Calculated properties

| compound | symmetry | system | functional | remark | result | observed |
|---|---|---|---|---|---|---|
| tetragonal CaRuC | P4/nmm | - | PET-OMat-S (machine-learned potential) | without LO-TO splitting | highest Γ-point phonon frequency 481 cm-1 | - |
| triclinic Ge20H46N2O2Zn2 | P-1 | - | r2SCAN+D3(BJ) | doubtful | hole conductivity effective mass (directional harmonic mean) 1.665 m_e | - |
| rhombohedral Li3SbSSe3 | R3m | - | r2SCAN | - | elastic stiffness c33 13.54 GPa; elastic stiffness c44 7.71 GPa; polycrystalline Poisson's ratio ν (Hill average) 0.248; polycrystalline P-wave velocity 2.388 km/s; transverse acoustic velocity vT in polycrystalline form 1.383 km/s; Debye temperature derived from elastic moduli 145.1 K | - |
| orthorhombic HfNbLiCuSn4 | Pmm2 | on the lattice of HfZrLiCuSn4 | PBEsol | - | electronic density of states near the Fermi level (within about 0.2 eV) 0.278 states/eV per atom | - |
| hexagonal ordered Mo0.5W0.5N2 | P-6m2 | +1% biaxial strain in the (11-20) plane | r2SCAN | - | hole conductivity effective mass (directional harmonic mean) 0.425 m_e; elastic strain energy 4.890 meV per atom; mean in-plane stress (negative in compression) 8.447 GPa | - |
| rhombohedral KCrSe2 | R-3m | - | PBEsol | - | largest atomic spin magnetic moment 2.989 μ_B; magnetocrystalline anisotropy energy (positive for an easy axis) 0.012 meV per atom; MCA energy density (+ easy axis, − easy plane) 0.082 MJ/m³; orbital contribution to the magnetic moment of the most magnetic element 0.003 μ_B | - |
| trigonal TaSn3S8 | P-3m1 | -1.5% biaxial strain in the (0001) plane | r2SCAN+D3(BJ) | - | length of lattice vector a 3.533 Å; unit-cell edge length c 23.95 Å; theoretical density 5.088 g cm⁻³; mean nearest-neighbour (NN) spacing 2.526 Å; shortest bond length from Ta to its first coordination sphere 2.499 Å; maximum distance from Ta to its first-shell neighbors 2.499 Å | - |
| tetragonal Li3NbO4 | I4/mmm | - | HSE06 | - | average volume per atom 9 Å³/atom | Li3NbO4 (C2/m): volume = 9.48 Å³/atom (300 K, diffraction) |
| tetragonal Ti2TaNi | P4/mmm | - | MS1 | doubtful: it includes the strain energy of another functional's geometry | formation energy from the elements -0.2 eV/atom | - |
| monoclinic C14H18Ag2Cl4N2 | C2/m | - | PBEsol+D3(BJ) | doubtful | electron effective mass 1.65 m_e | - |
| MoAu5 | Cmmm | on the lattice of MoRh5 | r2SCAN | - | bulk elastic modulus 476 GPa | - |
| rhombohedral ScInB2O6 | R-3 | - | r2SCAN | - | average volume per atom 10 Å³/atom | - |
| CoNi3Cu2 | P3m1 | +1.2% uniaxial strain along [11-20] | PET-OMat-S (machine-learned potential) | - | average volume per atom 11 Å³/atom | - |
| orthorhombic PbZn3Se3Te | Pmm2 | - | PET-OMAD-S (machine-learned potential) | without LO-TO splitting | highest Γ-point phonon frequency 213 cm-1 | - |
| rhombohedral Pb4SnSe2Te3 | R-3m | +1.5% biaxial strain in the (0001) plane | r2SCAN | - | average volume per atom 33 Å³/atom | - |
| In4GaScP6 | Pmm2 | - | PET-OMAD-S (machine-learned potential) | - | formation energy from the elements -0.3 eV/atom | - |
| monoclinic AlSbSe | P2_1/m | on the lattice of AlAsSe | MS2 | - | electron effective mass 0.57 m_e | - |
| trigonal Sr3Mg2Ag2P4 | P-3m1 | - | PET-MAD-S 1.6 (machine-learned potential) | without LO-TO splitting | highest Γ-point phonon frequency 337 cm-1 | - |
| rhombohedral Ba3PtO4 | R-3c | - | r2SCAN | - | average volume per atom 19 Å³/atom | - |
| trigonal MgAl2SnO6 | P-3m1 | - | rev-vdW-DF2 | - | 589 nm reflectivity 9.390 %; 589 nm refractive index 1.874; k at 589 nm 0.115; 193 nm refractive index 2.125; k at 193 nm 0.337 | - |
| rhombohedral HfSeCl2 | R3m | - | GLLB-SC | - | electron effective mass 0.71 m_e | - |
| Sn4Ge2Se3Te3 | P2/m | -0.5% biaxial strain in the (001) plane | r2SCAN | - | average volume per atom 28 Å³/atom | - |
| rhombohedral Fe4ZnGa3 | R-3m | - | HSE06 | - | computed energy gap 0.0 eV | - |
| tetragonal LuTaN2O | P4mm | at 10 GPa | PBEsol | - | hole conductivity effective mass (directional harmonic mean) 0.404 m_e; GH 51.46 GPa; VRH Young's modulus 141.7 GPa; elastic stiffness c11 325.8 GPa; elastic stiffness c12 145.4 GPa | - |